DFT results

1. RbMnSe2 (I-4m2): PET-OMat-S (machine-learned potential) (remark: without LO-TO splitting) highest optical phonon frequency at Γ 232 cm-1
2. RhNiIn2 (Fm-3m): GGA-PBEsol (remark: without LO-TO splitting) highest optical phonon frequency at Γ 179 cm-1
3. Bi2Te3-type indium(III) telluride (No. 166), uniaxial strain ε = +1.5% along [11-20]: rVV10 cell volume per atom 32.4 Å3/atom; vs lab value: unstrained In2Te3 (F-43m): volume = 35.18 Å³/atom (diffraction)
4. Ca-Mg-Ag compound Ca4MgAg (No. 123): GGA-PBEsol computed VBM–CBM gap 0.00 eV